DFT results

DFT (PBE) run on PbGeSi14 [#111] finished: elastic stiffness c44 = 65.03 GPa
DFT (PBEsol) run on FeGa2 [#123], with the lattice vectors of FeSi2 finished: calculated E_gap = 0.00 eV
DFT-LDA run on Ti2TaCu3 [P3m1] (remark: doubtful: it includes the strain energy of another functional's geometry) finished: E_f = 0.17 eV per atom
DFT (PBEsol) run on KRbInAgCl6 [#216] finished: E_f = -1.38 eV per atom
DFT-LDA run on VMoN2 [P4/mmm] finished: density of states within about 0.2 eV of the Fermi energy = 0.805 states/eV per atom, largest local magnetic moment (spin contribution) = 0.000 μB
HSE06 hybrid DFT run on MoO3, 2D sheet, +0.75% equibiaxial in-plane strain finished: calculated direct band gap = 4.005 eV
SCAN run on ZrMoN2 [#156], with the lattice vectors of TiMoN2 finished: density of states within about 0.2 eV of the Fermi energy = 0.436 states/eV per atom, mean Fermi velocity ⟨v_F⟩ = 2.463 10⁵ m/s
PBE+D3(BJ) run on Sb4S3Se3 [Pm], +1% uniaxial strain along [010], other dimensions held finished: conduction-band effective mass = 0.46 m0
CHGNet 0.3.0 (machine-learned potential) run on MnTe [#63], biaxially strained by +4.5% in the (001) plane, cell otherwise fixed (remark: doubtful) finished: energy relative to the unstrained structure = 32.05 meV per atom, average in-plane stress (tensile positive) = 4.356 GPa
DFT (PBEsol) run on TiRuNi2Si8 [#65], pressure: 16 GPa finished: density of states within about 0.4 eV of the Fermi energy = 0.280 states/eV per atom
PBE+rVV10L run on MgInAlO4 [#160] finished: conduction-band effective mass = 0.30 m0
MACE-MPA-0 (machine-learned potential) run on LaAlO3 [#11] finished: mean atomic volume = 14.4 Å^3/atom; vs experiment: LaAlO3 (Pm-3m): volume 11.08 Å³/atom (diffraction)
PBE0@PBE run on MgAl2ZrO6 [#155] finished: calculated E_gap = 6.33 eV
SevenNet-l3i5 (machine-learned potential) run on Ga4PAs2Sb [R3m] finished: lowest zone-center optical phonon frequency (negative if imaginary) = 43.64 cm^-1
PET-OMat-S (machine-learned potential) run on PtCu2Al3 [#42] finished: mean atomic volume = 14.4 Å^3/atom
LAK run on Ga3AlSb4 [R3m] finished: calculated E_gap = 0.94 eV